Relaxed structures from a DFT study of interstitial Ag in AlF3 (R-3c)

They can include metastable forms and reference structures, such as a clean host or a free molecule. Learned potentials proposed many of the starting structures, and made any amorphous part.

A periodic cell (AgAl16F48, charge +1), relaxed in r2SCAN:
65
Lattice="-4.884 -8.4593 0 -9.768 0 0 -4.884 -2.8198 -8.323" pbc="T T T"
Al -17.103 -7.079 -8.308
Al -12.218 -7.064 -8.296
Al -14.645 -2.826 -8.309
Al -9.788 -2.827 -8.311
F -14.211 -9.883 -7.293
F -9.311 -9.883 -7.289
F -16.11 -8.165 -7.29
F -11.197 -8.145 -7.313
F -13.661 -7.407 -7.309
F -8.777 -7.378 -7.285
F -6.905 -5.665 -7.269
F -11.791 -5.643 -7.308
F -13.66 -3.929 -7.294
F -8.774 -3.898 -7.272
F -6.31 -3.163 -7.262
F -11.224 -3.141 -7.287
Al -14.674 -8.483 -6.27
Al -9.763 -8.48 -6.269
Al -12.218 -4.228 -6.27
Al -7.334 -4.244 -6.281
F -15.662 -9.561 -5.221
F -10.793 -9.536 -5.248
F -13.239 -8.783 -5.221
F -8.341 -8.79 -5.209
F -15.07 -7.067 -5.244
F -10.231 -7.088 -5.223
F -13.195 -5.325 -5.225
F -8.38 -5.295 -5.204
F -10.795 -4.588 -5.24
F -5.909 -4.622 -5.19
F -12.666 -2.837 -5.218
F -7.727 -2.825 -5.188
Al -12.218 -9.795 -4.197
Al -14.58 -5.701 -4.197
Al -9.854 -5.698 -4.199
Al -12.219 -1.425 -4.202
F -6.905 -8.513 -3.122
F -11.791 -8.438 -3.134
F -13.616 -6.745 -3.134
F -8.738 -6.685 -3.133
F -6.216 -6.18 -3.128
F -11.237 -6.008 -3.129
F -9.563 -4.244 -3.127
Ag -7.33 -4.248 -3.118
F -4.51 -4.245 -3.128
F -11.241 -2.482 -3.128
F -6.218 -2.314 -3.129
F -8.745 -1.799 -3.124
F -3.852 -1.743 -3.122
Al -7.332 -7.157 -2.059
Al -12.216 -7.064 -2.055
Al -9.856 -2.788 -2.059
Al -4.813 -2.79 -2.059
F -7.727 -5.671 -1.06
F -5.907 -3.871 -1.063
F -8.374 -3.196 -1.059
F -13.222 -8.155 -1.044
F -8.352 -8.173 -1.037
F -10.771 -7.389 -1.042
F -5.907 -7.411 -1.008
F -12.659 -5.652 -1.038
F -10.794 -3.895 -1.012
F -3.426 -3.163 -1.032
F -10.229 -1.398 -1.034
F -5.305 -1.425 -1.011

A periodic cell (AgAl16F48, charge +3, atomic moments summing to 2 μB), relaxed in r2SCAN with forces of up to 0.24 eV/Å left:
65
Lattice="-4.884 -8.4593 0 -9.768 0 0 -4.884 -2.8198 -8.323" pbc="T T T"
Al -19.482 -11.251 -8.318
Al -14.685 -11.263 -8.319
Al -17.07 -7.103 -8.318
Al -12.196 -7.052 -8.311
F -14.176 -9.903 -7.253
F -9.283 -9.865 -7.297
F -16.085 -8.172 -7.3
F -11.174 -8.139 -7.332
F -13.643 -7.394 -7.326
F -8.739 -7.348 -7.259
F -6.821 -5.673 -7.285
F -11.765 -5.623 -7.333
F -13.671 -3.91 -7.253
F -8.802 -3.938 -7.289
F -11.217 -3.122 -7.297
F -6.311 -3.092 -7.287
Al -7.313 -4.234 -6.473
Al -14.658 -8.463 -6.287
Al -9.743 -8.481 -6.288
Al -12.184 -4.213 -6.287
F -10.795 -9.554 -5.233
F -15.635 -9.508 -5.195
F -8.351 -8.804 -5.192
F -13.223 -8.724 -5.216
F -10.233 -7.104 -5.221
F -15.063 -7.008 -5.242
F -13.132 -5.328 -5.221
F -8.294 -5.289 -5.171
F -10.723 -4.591 -5.242
F -5.907 -4.553 -5.166
F -7.733 -2.852 -5.166
F -12.602 -2.847 -5.192
Al -17.078 -9.873 -4.197
Al -12.21 -9.669 -4.178
Al -9.917 -5.756 -4.182
Al -14.456 -5.73 -4.18
Ag -7.31 -4.232 -3.556
F -6.901 -8.462 -3.124
F -11.701 -8.413 -3.091
F -13.618 -6.796 -3.094
F -8.725 -6.65 -3.145
F -6.259 -6.022 -3.121
F -11.266 -5.949 -3.102
F -9.387 -4.248 -3.124
F -4.513 -4.248 -3.145
F -11.18 -2.474 -3.123
F -6.284 -2.427 -3.122
F -8.698 -1.799 -3.145
F -3.851 -1.761 -3.118
Al -7.343 -7.155 -2.011
Al -12.195 -7.052 -2.001
Al -4.763 -2.798 -2.007
Al -9.827 -2.745 -2.011
F -7.715 -5.617 -1.135
F -5.908 -3.886 -1.13
F -8.309 -3.191 -1.136
F -13.166 -8.179 -1.029
F -8.342 -8.177 -1.015
F -5.866 -7.378 -1.041
F -10.735 -7.33 -1.029
F -12.685 -5.646 -1.032
F -10.756 -3.912 -1.041
F -3.384 -3.148 -1.003
F -10.209 -1.373 -1.008
F -5.313 -1.408 -1.043

A periodic cell (AgAl16F48, charge -1), relaxed in r2SCAN with forces of up to 0.12 eV/Å left:
65
Lattice="-4.884 -8.4593 0 -9.768 0 0 -4.884 -2.8198 -8.323" pbc="T T T"
Al -7.344 -7.029 -8.277
Al -9.745 -2.816 -8.269
Al -4.892 -2.841 -8.268
F -14.255 -9.792 -7.324
F -11.225 -8.152 -7.314
F -8.819 -7.453 -7.342
F -13.662 -7.35 -7.313
F -11.75 -5.644 -7.311
F -6.939 -5.628 -7.281
F -13.558 -3.908 -7.335
F -8.731 -3.862 -7.268
F -6.306 -3.195 -7.268
F -9.334 -9.902 -7.229
F -16.119 -8.111 -7.239
F -11.182 -3.135 -7.239
Al -9.796 -8.474 -6.238
Al -14.658 -8.423 -6.236
Al -12.179 -4.244 -6.234
Al -7.321 -4.238 -6.091
F -8.6 -5.624 -5.573
F -5.482 -4.636 -5.576
F -7.877 -2.443 -5.542
F -15.652 -9.537 -5.2
F -10.766 -9.544 -5.194
F -8.333 -8.775 -5.204
F -13.233 -8.624 -5.177
F -10.337 -7.142 -5.182
F -15.101 -7.046 -5.196
F -13.065 -5.371 -5.174
F -10.765 -4.547 -5.192
F -12.65 -2.823 -5.203
Al -7.332 -9.867 -4.179
Al -12.26 -9.827 -4.213
Al -9.759 -5.699 -4.216
Al -14.61 -5.605 -4.212
Ag -7.324 -4.259 -3.549
F -8.72 -6.778 -3.152
F -4.43 -4.165 -3.153
F -8.822 -1.754 -3.153
F -6.889 -8.519 -3.087
F -11.875 -8.433 -3.131
F -13.561 -6.637 -3.147
F -11.166 -6.074 -3.137
F -11.258 -2.47 -3.097
F -3.855 -1.705 -3.108
F -6.058 -6.25 -2.972
F -9.677 -4.307 -2.994
F -6.234 -2.164 -2.999
Al -7.308 -7.112 -2.055
Al -12.207 -7.044 -2.075
Al -9.83 -2.804 -2.063
Al -4.848 -2.772 -2.064
F -7.746 -5.643 -1.067
F -5.899 -3.884 -1.073
F -8.344 -3.162 -1.069
F -13.267 -8.068 -1.033
F -8.351 -8.125 -1.032
F -10.792 -7.444 -1.028
F -12.575 -5.616 -1.039
F -3.445 -3.166 -1.042
F -10.182 -1.392 -1.04
F -5.95 -7.421 -0.917
F -10.784 -3.83 -0.938
F -5.259 -1.434 -0.936
Al -7.329 -4.229 -0.008

A periodic cell (AgAl16F48, atomic moments summing to 0.6 μB), relaxed in r2SCAN:
65
Lattice="-4.884 -8.4593 0 -9.768 0 0 -4.884 -2.8198 -8.323" pbc="T T T"
Al -19.529 -11.275 -8.317
Al -14.659 -11.275 -8.319
Al -17.094 -7.057 -8.318
Al -12.21 -7.049 -8.312
F -14.223 -9.87 -7.294
F -9.317 -9.869 -7.292
F -16.099 -8.146 -7.295
F -11.194 -8.12 -7.296
F -13.651 -7.397 -7.303
F -8.762 -7.384 -7.294
F -11.793 -5.633 -7.295
F -6.907 -5.646 -7.291
F -13.646 -3.897 -7.292
F -8.762 -3.885 -7.291
F -6.307 -3.156 -7.285
F -11.217 -3.133 -7.294
Al -14.659 -8.463 -6.269
Al -9.762 -8.463 -6.267
Al -12.21 -4.221 -6.267
Al -7.327 -4.23 -6.275
F -10.789 -9.513 -5.257
F -15.053 -7.043 -5.265
F -8.402 -5.329 -5.292
F -10.783 -4.588 -5.263
F -5.839 -4.611 -5.289
F -7.742 -2.75 -5.291
F -15.657 -9.532 -5.215
F -13.229 -8.761 -5.224
F -8.337 -8.794 -5.215
F -10.22 -7.075 -5.224
F -13.179 -5.309 -5.215
F -12.636 -2.822 -5.215
Al -17.094 -9.869 -4.187
Al -12.218 -9.804 -4.196
Al -14.593 -5.666 -4.197
Al -9.822 -5.679 -4.198
F -11.808 -8.411 -3.155
F -13.595 -6.717 -3.152
F -11.231 -6.016 -3.152
F -6.922 -8.507 -3.108
F -8.77 -6.73 -3.133
F -6.154 -6.263 -3.134
F -9.677 -4.231 -3.133
Ag -7.325 -4.229 -3.132
F -4.44 -4.23 -3.13
F -11.233 -2.442 -3.109
F -6.153 -2.193 -3.128
F -8.772 -1.727 -3.132
F -3.828 -1.743 -3.113
Al -7.333 -7.115 -2.067
Al -12.21 -7.049 -2.076
Al -9.822 -2.782 -2.067
Al -4.825 -2.792 -2.066
F -8.347 -8.16 -1.046
F -13.219 -8.125 -1.047
F -10.773 -7.387 -1.05
F -5.908 -7.403 -1
F -7.739 -5.708 -0.975
F -12.636 -5.636 -1.048
F -10.787 -3.871 -1.006
F -5.836 -3.847 -0.969
F -8.4 -3.131 -0.974
F -3.416 -3.148 -1.039
F -10.217 -1.383 -1.04
F -5.287 -1.415 -1

A periodic cell (AgAl16F48, charge +2, atomic moments summing to 1 μB), relaxed in r2SCAN with forces of up to 0.19 eV/Å left:
65
Lattice="-4.884 -8.4593 0 -9.768 0 0 -4.884 -2.8198 -8.323" pbc="T T T"
Al -17.086 -7.088 -8.308
Al -12.233 -7.066 -8.263
Al -14.644 -2.829 -8.315
Al -9.813 -2.818 -8.291
F -14.205 -9.886 -7.287
F -9.34 -9.887 -7.288
F -16.122 -8.191 -7.301
F -11.21 -8.144 -7.302
F -13.69 -7.398 -7.328
F -8.781 -7.385 -7.302
F -6.898 -5.675 -7.262
F -11.783 -5.638 -7.313
F -13.662 -3.93 -7.285
F -6.33 -3.171 -7.282
F -11.244 -3.124 -7.288
F -8.811 -3.91 -7.247
Al -14.696 -8.49 -6.288
Al -9.759 -8.482 -6.263
Al -12.205 -4.222 -6.271
Al -7.352 -4.244 -6.315
F -13.248 -8.74 -5.253
F -15.093 -7.062 -5.266
F -15.653 -9.561 -5.208
F -10.795 -9.534 -5.21
F -8.337 -8.809 -5.21
F -10.213 -7.079 -5.224
F -13.166 -5.334 -5.22
F -10.768 -4.574 -5.231
F -5.912 -4.61 -5.167
F -12.666 -2.853 -5.206
F -8.323 -5.283 -5.148
F -7.7 -2.84 -5.147
Al -12.264 -9.734 -4.224
Al -14.545 -5.735 -4.249
Al -9.844 -5.699 -4.195
Al -12.214 -1.444 -4.206
F -6.337 -6.165 -3.198
F -6.924 -8.544 -3.102
F -11.804 -8.408 -3.15
F -13.661 -6.726 -3.114
F -8.763 -6.707 -3.105
F -11.237 -5.967 -3.127
F -9.368 -4.245 -3.129
Ag -7.098 -4.247 -3.128
F -4.618 -4.242 -3.128
F -11.231 -2.529 -3.139
F -8.764 -1.775 -3.146
F -3.891 -1.765 -3.141
F -6.348 -2.323 -3.046
Al -12.216 -7.045 -2.05
Al -9.844 -2.791 -2.064
Al -7.376 -7.211 -2.033
Al -4.769 -2.755 -2.002
F -12.667 -5.632 -1.055
F -7.698 -5.646 -1.108
F -5.906 -3.873 -1.082
F -8.32 -3.207 -1.112
F -8.366 -8.204 -1.004
F -13.22 -8.14 -1.044
F -10.773 -7.385 -1.044
F -5.913 -7.415 -1.039
F -10.767 -3.916 -1.027
F -3.392 -3.149 -1.028
F -10.21 -1.412 -1.034
F -5.323 -1.423 -0.996

A periodic cell (AgAl16F48, charge +2, atomic moments summing to 1 μB), relaxed in r2SCAN with forces of up to 0.19 eV/Å left:
65
Lattice="-4.884 -8.4593 0 -9.768 0 0 -4.884 -2.8198 -8.323" pbc="T T T"
Al -14.651 -11.26 -8.306
Al -9.738 -11.244 -8.294
Al -17.071 -7.054 -8.304
Al -12.204 -6.997 -8.215
F -14.177 -9.851 -7.301
F -9.286 -9.851 -7.281
F -16.093 -8.149 -7.296
F -11.186 -8.126 -7.329
F -13.653 -7.374 -7.31
F -8.764 -7.349 -7.3
F -11.73 -5.6 -7.279
F -6.875 -5.645 -7.251
F -13.623 -3.902 -7.308
F -8.749 -3.875 -7.272
F -11.192 -3.108 -7.28
F -6.282 -3.135 -7.238
Al -14.669 -8.464 -6.275
Al -9.733 -8.454 -6.271
Al -12.19 -4.177 -6.261
Al -7.309 -4.216 -6.279
F -15.06 -7.039 -5.253
F -15.63 -9.551 -5.223
F -10.772 -9.505 -5.238
F -8.31 -8.752 -5.213
F -13.225 -8.733 -5.233
F -10.207 -7.056 -5.239
F -13.168 -5.282 -5.229
F -8.332 -5.244 -5.155
F -10.768 -4.536 -5.212
F -12.66 -2.803 -5.219
F -5.92 -4.583 -5.12
F -7.715 -2.816 -5.142
Al -17.079 -9.862 -4.224
Al -12.221 -9.741 -4.226
Al -14.54 -5.687 -4.219
Al -9.829 -5.677 -4.226
F -13.568 -6.712 -3.158
F -6.257 -2.406 -3.165
F -6.855 -8.508 -3.135
F -11.75 -8.438 -3.123
F -8.678 -6.63 -3.14
F -6.19 -6.137 -3.121
F -11.169 -5.969 -3.117
F -9.412 -4.163 -3.147
F -4.523 -4.22 -3.104
F -11.228 -2.479 -3.138
F -8.718 -1.762 -3.107
F -3.853 -1.696 -3.145
Ag -7.288 -4.236 -2.912
Al -7.294 -7.191 -2.077
Al -12.184 -7.035 -2.055
Al -4.735 -2.739 -2.053
Al -9.866 -2.711 -2.041
F -7.706 -5.564 -1.165
F -13.219 -8.108 -1.055
F -12.626 -5.608 -1.058
F -5.905 -3.831 -1.082
F -8.337 -8.137 -1.046
F -10.752 -7.371 -1.037
F -5.909 -7.36 -0.985
F -10.757 -3.868 -1.028
F -8.35 -3.137 -1.033
F -3.381 -3.119 -1.028
F -5.295 -1.401 -1.034
F -10.237 -1.341 -1.028

A periodic cell (AgAl16F48, charge -1), relaxed in r2SCAN with forces of up to 0.12 eV/Å left:
65
Lattice="-4.884 -8.4593 0 -9.768 0 0 -4.884 -2.8198 -8.323" pbc="T T T"
Al -17.008 -7.024 -8.31
Al -14.65 -2.865 -8.321
F -9.33 -9.865 -7.324
F -14.321 -9.806 -7.344
F -11.172 -8.099 -7.329
F -13.624 -7.377 -7.297
F -8.742 -7.368 -7.32
F -6.923 -5.574 -7.327
F -13.634 -3.898 -7.276
F -11.197 -3.179 -7.299
F -11.795 -5.638 -7.239
F -8.727 -3.803 -7.236
F -6.269 -3.159 -7.209
F -16.071 -7.961 -7.099
Al -9.747 -8.45 -6.263
Al -14.62 -8.422 -6.207
Al -12.21 -4.214 -6.222
Al -7.297 -4.238 -6.2
F -13.141 -8.89 -5.319
F -12.592 -2.745 -5.255
F -10.727 -9.558 -5.245
F -15.608 -9.524 -5.177
F -8.3 -8.76 -5.246
F -15.024 -7.026 -5.196
F -10.206 -7.045 -5.239
F -13.188 -5.269 -5.197
F -8.37 -5.317 -5.228
F -5.881 -4.642 -5.221
F -10.765 -4.535 -5.196
F -7.715 -2.856 -5.141
Al -12.166 -9.865 -4.169
Al -17.072 -9.833 -4.176
Al -9.787 -5.643 -4.167
Al -14.576 -5.661 -4.034
F -13.384 -7.117 -3.574
F -4.397 -3.825 -3.52
F -6.598 -6.026 -3.363
F -11.637 -8.528 -3.141
F -6.866 -8.451 -3.138
F -8.87 -6.765 -3.113
F -11.208 -5.943 -3.132
F -9.321 -4.225 -3.134
F -11.201 -2.485 -3.137
F -6.329 -2.455 -3.092
F -8.759 -1.717 -3.148
F -3.846 -1.561 -3.107
Al -4.814 -2.769 -2.152
Al -12.253 -7.072 -2.148
Al -7.379 -7.045 -2.131
Al -9.752 -2.802 -2.113
Ag -4.652 -5.637 -1.484
F -10.756 -7.558 -1.166
F -13.213 -8.231 -1.066
F -8.36 -8.091 -1.052
F -7.725 -5.594 -1.079
F -3.351 -3.156 -1.109
F -6.067 -7.569 -0.971
F -10.7 -3.858 -1.028
F -5.962 -3.67 -1.007
F -8.341 -3.111 -1.045
F -10.207 -1.439 -1.037
F -5.194 -1.442 -1.004
F -12.11 -5.786 -0.769
Al -9.769 -8.454 -0.014
Al -7.343 -4.181 -0.005

A periodic cell (AgAl16F48, charge -1), relaxed in r2SCAN with forces of up to 0.21 eV/Å left:
65
Lattice="-4.884 -8.4593 0 -9.768 0 0 -4.884 -2.8198 -8.323" pbc="T T T"
Al -14.525 -11.272 -8.316
Al -12.147 -7.065 -8.31
Al -7.342 -7.083 -8.307
F -13.61 -7.43 -7.297
F -8.75 -7.45 -7.278
F -11.712 -5.667 -7.283
F -13.547 -3.967 -7.34
F -8.643 -3.943 -7.314
F -6.198 -3.244 -7.322
F -16.065 -8.133 -7.219
F -11.195 -8.13 -7.237
F -6.861 -5.714 -7.246
F -11.015 -3.214 -7.214
F -9.496 -9.954 -7.087
F -13.993 -9.948 -7.048
Al -12.12 -4.218 -6.273
Al -7.225 -4.225 -6.279
Al -14.582 -8.486 -6.192
Al -9.75 -8.486 -6.196
F -10.1 -7.024 -5.252
F -13.161 -5.261 -5.262
F -15.602 -9.549 -5.171
F -8.275 -8.794 -5.178
F -15.012 -7.036 -5.21
F -8.259 -5.246 -5.202
F -5.828 -4.572 -5.198
F -10.681 -4.53 -5.235
F -12.577 -2.808 -5.232
F -7.615 -2.793 -5.245
F -10.74 -9.452 -5.065
F -13.174 -8.742 -5.082
Al -14.557 -5.609 -4.187
Al -9.704 -5.636 -4.205
Al -12.156 -1.426 -4.156
Al -7.293 -1.427 -4.11
F -11.176 -5.924 -3.312
F -8.568 -6.728 -3.225
F -13.479 -6.602 -3.243
F -8.742 -1.929 -3.195
F -6.761 -8.495 -3.119
F -6.178 -5.998 -3.093
F -9.296 -4.304 -3.052
F -4.398 -4.182 -3.144
F -11.182 -2.543 -3.117
F -6.279 -2.524 -3.092
F -3.825 -1.738 -3.124
F -11.763 -8.546 -2.994
Al -7.189 -7.095 -2.076
Al -9.755 -2.856 -2.059
Al -4.828 -2.811 -2.065
F -13.879 -8.387 -1.857
Al -12.43 -7.237 -1.911
Ag -10.185 -6.427 -1.189
F -7.697 -5.637 -1.07
F -12.796 -5.518 -1.139
F -8.082 -8.253 -1.031
F -10.765 -3.979 -1.034
F -5.826 -3.917 -1.027
F -8.298 -3.194 -1.026
F -3.402 -3.103 -1.003
F -5.26 -1.424 -1.034
F -5.868 -7.263 -0.888
F -10.243 -1.581 -0.936
F -12.719 -7.702 -0.181
Al -14.483 -8.454 -0.079

A periodic cell (AgAl16F48, charge -1), relaxed in r2SCAN with forces of up to 0.20 eV/Å left:
65
Lattice="-4.884 -8.4593 0 -9.768 0 0 -4.884 -2.8198 -8.323" pbc="T T T"
Al -14.66 -2.843 -8.312
F -13.717 -7.508 -7.453
F -11.72 -5.579 -7.443
F -13.657 -3.952 -7.37
F -11.208 -3.304 -7.409
F -9.354 -9.884 -7.258
F -16.151 -8.183 -7.298
F -11.206 -8.104 -7.259
F -8.787 -7.385 -7.299
F -6.905 -5.659 -7.29
F -8.748 -3.913 -7.334
F -6.316 -3.187 -7.255
F -14.352 -9.93 -7.209
Al -14.703 -8.433 -6.251
Al -9.741 -8.471 -6.236
Al -7.369 -4.256 -6.247
Al -12.308 -4.199 -6.154
F -12.26 -2.45 -5.558
F -13.2 -8.896 -5.279
F -15.253 -7.009 -5.318
F -8.415 -5.324 -5.254
F -10.764 -9.526 -5.182
F -8.321 -8.713 -5.162
F -10.135 -7.061 -5.163
Ag -12.513 -6.568 -5.218
F -7.799 -2.833 -5.214
F -6.11 -4.623 -5.102
F -10.713 -4.427 -5.143
F -15.53 -9.357 -4.987
F -13.701 -3.999 -4.969
Al -17.05 -9.84 -4.182
Al -14.566 -5.564 -4.239
Al -7.326 -1.457 -4.164
Al -9.769 -5.593 -4.128
F -3.849 -1.918 -3.26
F -6.305 -6.069 -3.169
F -11.198 -2.523 -3.151
F -11.804 -8.475 -3.128
F -8.752 -6.69 -3.112
F -9.289 -4.215 -3.092
F -6.308 -2.519 -3.144
F -8.757 -1.744 -3.118
F -6.99 -8.534 -2.998
F -11.135 -5.963 -2.99
F -13.786 -6.85 -2.898
F -4.536 -4.423 -2.832
Al -7.302 -7.028 -2.085
Al -4.861 -2.863 -2.1
Al -9.784 -2.812 -2.084
Al -12.256 -7.07 -2.041
F -5.212 -1.366 -1.183
F -7.686 -5.589 -1.094
F -8.362 -3.13 -1.052
F -10.243 -1.399 -1.075
F -13.19 -8.174 -0.97
F -8.35 -8.014 -0.982
F -10.8 -7.399 -1.035
F -5.902 -7.391 -0.992
F -12.652 -5.647 -1.01
F -10.783 -3.899 -1.041
F -5.896 -3.839 -1.013
F -3.425 -3.129 -1.028
Al -7.328 -4.195 -0.025
Al -2.452 -4.237 -0.003
Al -4.911 -0.02 -0.012

A periodic cell (AgAl38F114, charge -1), relaxed in r2SCAN:
153
Lattice="0 0 -12.4844 7.326 9.8692 4.1615 12.21 -1.4099 -4.1615" pbc="T T T"
F 12.599 -0.077 -15.56
Al 12.21 1.36 -14.557
F 11.795 2.817 -13.552
F 6.311 0.347 -13.505
F 11.169 0.333 -13.518
F 8.742 1.063 -13.514
F 16.097 5.287 -13.517
F 13.565 1.044 -13.409
Al 4.874 0 -12.472
Al 9.755 0.002 -12.47
Al 12.207 4.231 -12.495
F 3.419 -0.3 -11.459
F 13.222 3.169 -11.459
F 10.78 3.884 -11.458
F 12.619 5.641 -11.458
F 18.071 8.099 -11.455
F 10.769 -1.058 -11.423
F 8.326 -0.332 -11.438
F 5.325 1.395 -11.422
F 10.177 1.415 -11.44
F 8.338 3.152 -11.435
F 5.934 3.893 -11.411
F 15.659 3.882 -11.442
F 15.649 7.388 -11.401
Al 12.206 -1.397 -10.385
Al 4.895 2.818 -10.399
Al 9.767 2.83 -10.394
Al 14.641 2.819 -10.394
Al 12.212 7.046 -10.394
Al 17.078 7.045 -10.386
F 1.958 0.035 -9.366
F 6.907 0.026 -9.377
F 13.625 1.748 -9.37
F 3.836 1.769 -9.372
F 8.756 1.762 -9.351
F 11.191 2.471 -9.376
F 4.472 4.229 -9.356
F 9.349 4.245 -9.367
F 14.238 4.234 -9.377
F 11.189 5.992 -9.375
F 13.648 6.704 -9.37
F 11.791 8.457 -9.352
F 11.786 0.004 -9.346
F 6.308 2.482 -9.342
F 6.316 5.983 -9.34
F 16.075 5.984 -9.346
F 8.755 6.709 -9.342
F 16.665 8.457 -9.341
Al 2.427 1.411 -8.298
Al 7.328 1.41 -8.31
Al 12.193 1.426 -8.297
Al 4.883 5.635 -8.31
Al 9.786 5.645 -8.293
Al 14.64 5.624 -8.296
F 8.314 0.297 -7.299
F 13.216 0.341 -7.273
F 3.433 0.374 -7.253
F 10.74 1.009 -7.317
F 5.895 1.102 -7.261
F 2.87 2.83 -7.271
F 7.75 2.819 -7.277
F 12.602 2.828 -7.31
F 5.89 4.566 -7.276
F 10.799 4.596 -7.304
F 15.73 4.576 -7.317
F 8.332 5.303 -7.271
F 13.22 5.277 -7.311
F 5.295 7.04 -7.261
F 10.155 7.109 -7.308
F 15.069 7.052 -7.271
F 8.304 8.784 -7.281
F 13.21 8.799 -7.278
F 1.014 1.076 -7.231
Al 4.88 0.021 -6.233
Al 9.744 -0.026 -6.24
Al 7.317 4.233 -6.236
Al 9.749 8.494 -6.24
Al 14.653 8.467 -6.238
Al 12.211 4.224 -6.119
F 10.883 2.868 -5.588
F 14.05 3.787 -5.587
F 11.698 6.041 -5.559
F 6.317 -0.365 -5.205
F 11.181 -0.341 -5.192
F 9.187 1.283 -5.162
F 4.46 1.413 -5.181
F 14.265 1.368 -5.181
F 6.288 3.157 -5.213
F 3.861 3.892 -5.187
F 8.687 3.88 -5.175
F 16.678 5.634 -5.194
F 6.893 5.66 -5.202
F 8.758 7.406 -5.192
F 18.538 7.379 -5.202
F 13.663 7.459 -5.175
F 6.314 8.142 -5.204
F 16.099 8.12 -5.202
F 11.164 8.318 -5.162
Al 9.741 2.756 -4.227
Al 14.71 2.838 -4.227
Al 17.114 7.044 -4.164
Al 7.316 7.076 -4.165
Al 12.166 7.115 -4.224
Al 4.88 2.83 -4.147
Ag 12.207 4.203 -3.587
F 8.294 2.379 -3.169
F 12.563 8.547 -3.163
F 2.866 0.007 -3.112
F 7.725 -0.033 -3.088
F 5.865 1.742 -3.1
F 10.782 1.698 -3.147
F 3.448 2.491 -3.115
F 5.351 4.24 -3.135
F 15.107 4.266 -3.146
F 8.285 6.044 -3.079
F 5.894 6.744 -3.117
F 10.737 6.719 -3.149
F 15.731 6.727 -3.082
F 17.538 8.442 -3.116
F 7.739 8.495 -3.13
F 13.483 2.192 -3
F 9.825 4.155 -3.017
F 13.322 6.319 -3.028
Al 2.438 1.41 -2.074
Al 7.31 1.403 -2.074
Al 4.914 5.64 -2.078
Al 9.72 5.663 -2.074
Al 14.687 5.671 -2.076
F 13.636 4.585 -1.068
F 11.188 5.293 -1.07
F 1.416 0.329 -1.039
F 3.883 1.058 -1.05
F 6.927 2.843 -1.047
F 4.054 4.506 -1.002
F 6.37 5.338 -1.042
F 9.354 7.079 -1.035
F 16.081 8.733 -1.044
F 11.195 8.82 -1.029
F 8.751 9.534 -1.015
F 8.766 4.641 -0.937
F 14.273 7.013 -0.946
Al 7.329 4.243 0.022
Al 19.513 8.444 -0.004
Al 9.77 8.47 0.015
Al 14.654 8.452 0.022
F 3.567 3.183 0.983
F 5.922 7.377 1.031
F 10.782 7.398 1.043
F 13.204 8.123 1.048
F 7.751 5.635 1.087
F 8.346 8.12 1.062
Al 7.334 7.045 2.099
F 6.883 8.454 3.118
